With MACE-MPA-0 (machine-learned potential), we obtain for TaScAl₂O₇ (#65) a formation energy of -2.9 eV per atom.
With PET-OMat-S (machine-learned potential), we obtain for rhombohedral Al4C3 (R-3m) a formation energy of -0.1 eV per atom. Measurements on Al4C3 (R-3m) find a formation enthalpy of -215.5 kJ/mol, or -0.31904 eV/atom (298 K).
Calculations on CuCo₅ (#164) with PBE yield a formation energy of 0.1 eV per atom.
Calculations on YCaBaAsO₆ (#216) with PBEsol (remark: doubtful: it includes the strain energy of another functional's geometry) yield a formation energy of -2.6 eV per atom.
With r2SCAN, we obtain for AgMg2GaS4 (Pmn21) a formation energy of -1.2 eV per atom.
With PET-OMAD-S (machine-learned potential), we obtain for HgSr₂H₆ (#139) a formation energy of -0.3 eV per atom.
With SevenNet-l3i5 (machine-learned potential), we obtain for Cs2AgAlH6 (Fm-3m) a formation energy of 0.0 eV per atom.
Calculations on BAl5N6 (R32) with LDA yield a formation energy of -1.7 eV per atom.
With PBEsol, we obtain for ScAlN2 (R-3m) a formation energy of -1.7 eV per atom.
Calculations on cubic MoBaO₃ with PBE yield a formation energy of -2.4 eV per atom. In experiments on it, the formation enthalpy is -1228 kJ/mol (cubic perovskite, powder, 298.15 K, oxygen bomb calorimetry).
Calculations on CrHg₂O₄ (#15) with MS2 (remark: doubtful: it includes the strain energy of another functional's geometry) yield a formation energy of -1.1 eV per atom.
With PBEsol, we obtain for GaAlO3 (R-3) a formation energy of -2.5 eV per atom.
Calculations on Pb2CoHgO4 (P4/mmm) with rVV10 yield a formation energy of -0.9 eV per atom.
Calculations on Mg3FeAl9Si5 (P-62m) with PBE yield a formation energy of -0.1 eV per atom.
With SCAN, we obtain for CdSiAs2 (Aem2) (remark: doubtful: it includes the strain energy of another functional's geometry) a formation energy of -0.1 eV per atom. Experiment gives CdSiAs2 (I-42d) a formation enthalpy of -74.5 kJ/mol.
With PBE+D3(BJ), we obtain for ordered GaSe₀.₅S₀.₅ (#160) a formation energy of -0.6 eV per atom.